Fe-langasite Sr3Fe3Si2NbO14, In on the Si site, 1 out of 6 / PBEsol (remark: not the ground state) / total spin moment m_s of the cell 44 Bohr magnetons / largest local magnetic moment (spin contribution) 3.657 Bohr magnetons
Pt1 S2 Se2 Ta1 [No. 156], Fe on the Ta site, 1 out of 4 / LDA / mean density of states in a window of roughly ±0.4 eV centred on E_F 0.264 states/eV per atom
L12 Fe3Ga [Pm-3m], Si substituting for Fe, 1 in 24 / PBEsol+DMFT / maximum dynamically screened moment of a d shell in the paramagnetic state 1.902 Bohr magnetons / largest unscreened (instantaneous) d-shell local moment 2.369 Bohr magnetons
pyrochlore In2Si2O7 / PBEsol / mean atomic volume 9.6 A^3/atom [measured: In2Si2O7 (C2/m): volume 11.89 Å³/atom (300 K, diffraction)]
Cr4 Fe1 Nb5 [No. 123], (101) surface plane, t_film = 9.0 Å / r2SCAN / mean density of states in a window of roughly ±0.2 eV centred on E_F 0.861 states/eV per atom / degree of spin polarisation around E_F -20.04 % / largest local magnetic moment (spin contribution) 3.601 Bohr magnetons
Ag3 Al2 Cu2 [No. 160] / EAM (force field) / VRH shear modulus G 37.37 GPa / modulus of elasticity (Hill average) 101.6 GPa / elastic tensor component C11 179.9 GPa / elastic tensor component C12 95.12 GPa / elastic tensor component C13 84.99 GPa / elastic tensor component C33 193.3 GPa
Ti4Nb3Pt2, (10-10) film, about 8 Å thick (on the ordered crystal's own axes), with Au for the outermost Pt / MS1 / E_vac − E_F 3.93 eV
Cs1 O1 Rb1 [No. 160], (11-20) surface plane, t_film = 4.1 Å / HSE06 / IP 2.47 eV
F6 Hf1 Li2 [No. 162], neutral H interstitial, vs. pure elements, 27 atoms/cell / TM (remark: doubtful: it includes the strain energy of another functional's geometry) / defect formation enthalpy ΔH_f 4.14 eV
Pd1 Si3 Sr1 [No. 107], (100) surface plane, t_film = 4.3 Å / r²SCAN+SOC (remark: doubtful: it includes the strain energy of another functional's geometry) / surface energy σ 0.94 J m-2
Au4Sn3Sb [Pmm2] / HSE06 / mean density of states in a window of roughly ±0.4 eV centred on E_F 0.360 states/eV per atom
Cu1 O6 Ta2 [No. 2], (001) surface plane, t_film = 5.9 Å / r2SCAN (remark: not the ground state) / surface energy σ 1.37 J m-2
Sc1 Se5 [No. 63] / optB88-vdW (remark: doubtful) / mean density of states in a window of roughly ±0.4 eV centred on E_F 0.408 states/eV per atom
As1 Fe3 [No. 194], (0001) surface plane, t_film = 10.5 Å / HSE06 / computed band gap 0.00 eV
Ag1 Ga1 Pd2 [No. 123], (110) surface plane, t_film = 8.2 Å / mBEEF / E_vac − E_F 4.65 eV
Au3 Ga2 Y1 [No. 2], neutral native Ga interstitial, supercell of 24 atoms / HISS / mean density of states in a window of roughly ±0.4 eV centred on E_F 0.260 states/eV per atom